Task: estimate the r²SCAN result for Ga3PSe3 (Pmn21).
Answer: formation energy -0.65 eV atom⁻¹

Q: What does HSEsol give for In2S4Te (I4/m)?
A: The computed band gap is 2.41 eV.

Task: estimate the r²SCAN result for Ba2CaO6W (I4/m).
Answer: net spin moment 0.00 μB per atom

Experiment gives AuLaSb2 (P4/nmm) a volume of 25.66 Å³/atom (diffraction).
Task: estimate the r2SCAN+rVV10 result for AuLaSb2 (P4/nmm).
Answer: cell volume per atom 26.1 Å^3/atom

Q: What does phonons alone in r2SCAN, at 300 K give for Ge4LaY2 (Immm)?
A: The electron λ_mfp (300 K, r2SCAN, any SOC correction applied) is 5.6 nm and the ρ_ph(300 K) is 55.61 μΩ-cm.

Q: What does an optimally tuned hybrid (PBE-based, with a spin-orbit correction) give for AgI (P6_3mc)?
A: The computed smallest vertical gap minus fundamental gap at the optimally tuned hybrid level is 0.00 eV.

Q: What does HSE06 give for olivine-type Mg2Se4Sn?
A: The computed direct band gap is 2.40 eV, the computed E_g (with SOC) is 2.26 eV, the crystal density is 4.53 g/cc and the signed distance to the hull of all other phases (positive above) is -2 meV per atom.

Q: What does r²SCAN give for the (101) face of GePtSm (Pnma)?
A: The work function is 2.99 eV.

Task: estimate the perturbation theory (r2SCAN) result for Bi2SnTe4 (R-3m).
Answer: ε_∞ (AMSET input) 29.2

Q: What does r²SCAN give for C2Nb4Sn (Cmcm)?
A: The hyperbolic window width ΔE is 0.00 eV, the CIELAB chroma is 7, the perceptual lightness L* is 78, the a* is 0.00, the colour coordinate b* is 7 and the lowest plasma energy E_p over electric-field directions is 2.82 eV.

Q: What does r²SCAN give for the (100) face of ReO3-type AlF3 (remark: may be polar)?
A: The surface energy σ is 2.87 J m⁻².

Experimentally, AlZr3 (L1_2, Pm-3m) has a Young's modulus of 135 GPa.
Task: estimate the r²SCAN result for AlZr3 (I4/mmm).
Answer: shear modulus 50 GPa and Young's modulus 129 GPa

Task: estimate the r2SCAN+rVV10 result for the (100) face of Ag4CdGe2S7 (Cc).
Answer: surface energy σ 0.50 J m⁻²

Q: What does r²SCAN give for Bi3TeY4 (I4/mmm)?
A: The rms Fermi velocity is 7.09 10⁵ m/s, the a-axis plasma energy ħω_p is 3.34 eV, the Drude plasma frequency for E ∥ b is 3.34 eV and the ω_p (E ∥ c) is 3.27 eV.

Task: estimate the r²SCAN result for the (102) face of Ga2Ge2O8Sr (P2_1/c).
Answer: surface energy σ 0.79 J m⁻²

Q: What does r²SCAN give for CdGe3La2 (Fmmm)?
A: The formation energy is -0.68 eV atom⁻¹.

Q: What does r²SCAN give for Co5Os3 (Cmmm)?
A: The net spin moment is 1.00 μB per atom.

Q: What does r2SCAN+rVV10 give for RbSc3Te4 (P63/mmc)?
A: The net spin moment is 0.00 μB per atom.

Task: estimate the r²SCAN result for GeTi2Zr (Cmcm).
Answer: formation energy -0.62 eV atom⁻¹

Measurements on Na4Si23 (Pm-3n) find a linear thermal expansion coefficient of 20 10⁻⁶/K (type I clathrate, 298 K).
Q: What does r²SCAN give for Na4Si23 (Pm-3n)?
A: The degree of cancellation of the positive thermal expansivity contribution by negative-γ phonon modes at T = 300 K (r2SCAN meta-GGA) is 5 % and the orientationally averaged coefficient of linear thermal expansion α_L at 300 K from fully quasiharmonic r²SCAN calculations is 9.0 ppm/K.

Task: estimate the r2SCAN+rVV10 result for Al2Mg2SSe4 (P-3m1).
Answer: lattice thermal conductivity along the a axis at 300 K from the Boltzmann transport equation with r2SCAN 7.73 W/(m K), b-axis κ_l at T = 300 K obtained by solving the BTE with the r²SCAN functional 7.73 W/(m K), c-axis lattice thermal conductivity at 300 K from the Boltzmann transport equation with r2SCAN 0.92 W/(m K), phonon mean free path at 50% cumulative lattice thermal conductivity at 300 K (BTE, r2SCAN) 22.7 nm, isotopically pure average lattice thermal conductivity at 300 K (r2SCAN, BTE) 5.65 W/(m K) and four-phonon scattering fraction for heat-carrying modes at 300 K from the Boltzmann transport equation with r2SCAN 8.2 %

Task: estimate the r²SCAN result for GeScTc (P-62m).
Answer: formation energy -0.66 eV atom⁻¹

Q: What does r²SCAN give for the (21-34) face of ordered In1.5Ga0.5O3 (R-3)?
A: The surface energy σ is 1.31 J m⁻².

Task: estimate the r²SCAN result for IrMnO4 (I4_1md).
Answer: incompressibility 270 GPa